First-principles data

With PBEsol, we obtain for orthorhombic SrPtSb2 (space group Cmmm, orthorhombic) (remark: without LO-TO splitting) a highest optical phonon frequency at Γ of 189 cm^-1.

With r²SCAN, we obtain for tetragonal BaLaNiO4 (space group I4mm, tetragonal) a volume per atom of 13.7 Å³/atom.

Calculations on cubic YScCu2 (space group Fm-3m, cubic) with HSE06 yield a DOS within ~0.2 eV of E_F of 0.487 states/eV per atom, a Fermi velocity averaged over the Fermi surface of 5.858 10⁵ m/s, a G_Hill of 29.65 GPa, an aggregate Young's modulus Y (VRH) of 78.70 GPa, a C11 of 122.2 GPa and a C12 of 52.70 GPa.

Calculations on cubic YCu4Ag (space group F-43m, cubic) with r²SCAN yield an electrical resistivity at 300 K of 28.0 μΩ-cm.

Calculations on MgPdZn (space group Amm2) with PET-MAD-S 1.6 (machine-learned potential) (remark: without LO-TO splitting) yield a highest optical phonon frequency at Γ of 307 cm^-1.

Calculations on rhombohedral PtCoO2 (space group R-3m, rhombohedral) (at 15 GPa) with HSE06 yield a theoretical bandgap energy of 0.00 eV. In the lab, PtCoO2 (delafossite 3R, R-3m) at ambient pressure shows a band gap of 0 eV (metallic, no gap).

Calculations on KNaPbHgCl6 (space group R3) with HSE06 yield a volume per atom of 29.5 Å³/atom.

With r²SCAN, we obtain for cubic barium aluminum tantalate (Ba2AlTaO6) (space group Fm-3m, cubic) (remark: without LO-TO splitting) a highest optical phonon frequency at Γ of 782 cm^-1.

With r²SCAN, we obtain for rhombohedral In7P4Sb3 (space group R3m, rhombohedral) a ΔH_f of -0.26 eV atom⁻¹.

Calculations on half-Heusler ZrIrSb with PBEsol yield a theoretical bandgap energy of 1.41 eV. In experiments on ZrIrSb (F-43m), the optical gap is 1.9 eV (diffuse reflectance).

With rigid-ion Morse (force field), we obtain for thortveitite-type scandium digermanate (space group C2/m, monoclinic) (-1.5% biaxial strain in the (100) plane) a lowest ω_opt(Γ) (< 0 if imaginary) of 133.0 cm^-1.

Calculations on monoclinic PbGe (space group Cm, monoclinic) (on the lattice of SnGe) with PBEsol yield an average nearest-neighbor distance ⟨d_NN⟩ of 2.704 Å and an avg. NN distance at the Pb site (4 neighbors) of 3.052 Å.

With PBEsol, we obtain for orthorhombic TiRh5 (space group Cmmm, orthorhombic) (at 15 GPa) a DOS within ~0.2 eV of E_F of 0.994 states/eV per atom.

Calculations on monoclinic RbBaBO3 (space group C2/m, monoclinic) with r²SCAN yield an avg. NN distance at the Rb site (6 neighbors) of 2.774 Å.

With PBEsol, we obtain for rhombohedral Ba2PdCu (space group R3m, rhombohedral) a DOS within ~0.2 eV of E_F of 0.905 states/eV per atom, a Fermi velocity averaged over the Fermi surface of 3.172 10⁵ m/s, a G_Hill of 7.43 GPa, an aggregate Young's modulus Y (VRH) of 19.75 GPa, a C11 of 48.28 GPa and a C12 of 22.39 GPa.

With LDA, we obtain for orthorhombic PbCu2O3 (space group Cmmm, orthorhombic) (remark: without LO-TO splitting) a highest optical phonon frequency at Γ of 607 cm^-1.